Calculated properties

| Crystal | Symmetry | System | Method | Remark | Result | lab value |
|---|---|---|---|---|---|---|
| HfTaPtSe₆ | Cm, No. 8 | atomically thin sheet, 1L | PBE+D3(BJ) | - | cleavage energy Ecl 0.49 J/m2 | - |
| WMo₂(001) surface | Fmmm, No. 69 | 6.6 Å thick film | PBEsol | - | workfunction 4.76 eV | - |
| HgSnCO(11-20) surface | R3m, No. 160 | 3.6 Å thick film | WC | doubtful: it includes the strain energy of another functional's geometry | specific surface energy 0.82 J/m2 | - |
| PbFCl-type SrFBr(100) surface | - | 8.4 Å thick film | PBE | doubtful: it includes the strain energy of another functional's geometry | specific surface energy 0.42 J/m2 | - |
| Pt₂STe | R3m, No. 160 | atomically thin sheet, 3-layer | PBE+D3(BJ) | - | cleavage energy Ecl 0.98 J/m2 | - |
| LaSbTe(100) surface | P4/nmm, No. 129 | 4.4 Å thick film | LDA | - | electron affinity 4.96 eV | - |
| CdI2-type HfS₂ | - | - | PBE0@PBE | - | calculated electronic band gap 2.39 eV | band gap 2.01 eV (CdI2-type layered hexagonal, single crystal, 300 K, optical absorption) |
| CdTiCl₆ | - | Nb-on-Ti substitution in a sheet, on 1 of 4 sublattice sites | HSE06 | - | E_vac − E_VBM 6.36 eV | - |
| GaN | R-3m | - | PBEsol | - | cell volume per atom 11.9 Å^3/atom | GaN (P63mc): volume 11.52 Å³/atom (diffraction) |
| GaAlAs₂(11-20) surface | P3m1, No. 156 | 8.0 Å thick film | LDA | doubtful: it includes the strain energy of another functional's geometry | specific surface energy 0.80 J/m2 | - |
| ScV4N5 | P4/mmm | - | HSE06 | - | calculated electronic band gap 0.00 eV | - |
| KSbF6 | P42/mcm | - | SCAN | - | calculated electronic band gap 5.98 eV | - |
| thortveitite-type Mg₂As₂O₇ | - | - | PBEsol | doubtful: it includes the strain energy of another functional's geometry | formation energy per atom -1.93 eV per atom | - |
| YSc₂In₂N₅ | I4mm, No. 107 | - | PBE | - | elastic stiffness coefficient c13 117.3 GPa; elastic stiffness coefficient c33 256.0 GPa; elastic stiffness coefficient c44 118.9 GPa; Poisson's ratio νH in the Hill approximation 0.240; longitudinal acoustic velocity (polycrystalline average) 7.089 km s⁻¹; shear sound speed (polycrystalline) 4.145 km s⁻¹ | - |
| HgZn2SeTe2 | Imm2 | (100) surface, 6.4 Å film | HSE06@PBE | - | calculated electronic band gap 2.03 eV | - |
| GeBi2S2Te2 | R3m | sheet, 1 layer | rev-vdW-DF2 | doubtful | E_vac − E_VBM 5.51 eV | - |
| GaAl₃As₄(11-20) surface | P-3m1, No. 164 | 7.5 Å thick film | PBEsol | - | workfunction 5.39 eV | - |
| zinc-blende SiGe | F-43m | neutral H interstitial, 54-atom cell, Ge-rich | PW91 | doubtful: it includes the strain energy of another functional's geometry | defect formation enthalpy ΔHf 1.49 eV | - |
| LuThAl6 | P-6m2 | neutral Al vacancy (12-fold site), 24-atom cell, from the pure elements | r2SCAN | - | defect formation enthalpy ΔHf 1.72 eV | - |
| MnFe₂Co | Imm2, No. 44 | - | PBE | - | calculated electronic band gap 0.00 eV | - |
| TeSe(110) surface | P4/mmm, No. 123 | 17.2 Å thick film | SCAN | - | workfunction 4.77 eV | - |
| SnPt₂Se₆ | P-3m1, No. 164 | neutral Se-on-Sn antisite defect, 36-site supercell, all Δμ = 0 relative to the elemental phases | SevenNet-l3i5 (machine-learned potential) | doubtful: it includes the strain energy of another functional's geometry | defect formation enthalpy ΔHf 1.67 eV | - |
| ZrTiBr₃Cl₃ | P31m, No. 157 | - | PBE+D3(BJ) | - | unit cell dimension a 6.512 angstrom; cell length c 5.965 angstrom | - |
| AlInGa₂O₆ | R3, No. 146 | - | mBJ | - | CBM effective mass 0.34 m_e | - |
| Ba₃Al₂Si₂(010) surface | Immm, No. 71 | 12.8 Å thick film | vdW-DF-cx | - | calculated electronic band gap 0.00 eV | - |
| Ti₄CrFe₂Ni(11-20) surface | R3m, No. 160 | 8.5 Å thick film | PET-OMat-S (machine-learned potential) | - | specific surface energy 2.11 J/m2 | - |
| Sn₂Ge₃Si₃ | P1, No. 1 | Al-on-Sn substitution (next to 3 Si and 1 Sn), on 1 of 8 sublattice sites | r2SCAN+rVV10 | - | substitution energy E_sub 0.20 eV | - |
| GeSiO₄(100) surface | Cmmm, No. 65 | 9.2 Å thick film | HSE06@PBE | - | E_vac − E_VBM 9.20 eV | - |
| PbFe₂S₃ | Cmcm, No. 63 | - | r2SCAN | - | calculated electronic band gap 0.00 eV | - |
| CrAlB3 | Cm | (010) surface, 7.3 Å film | LDA | doubtful: it includes the strain energy of another functional's geometry | specific surface energy 2.87 J/m2 | - |
| CoFe(11-20) surface | P-6m2, No. 187 | 5.0 Å thick film | PBE | - | electronic density of states near the Fermi level (within about 0.2 eV) 1.081 states/eV per atom; largest single-site spin moment (m_max) 2.872 μ_B | - |
| ScInN₂ | C2/m, No. 12 | - | PBEsol | doubtful | mh* (harmonic average over directions) 0.603 m_e | - |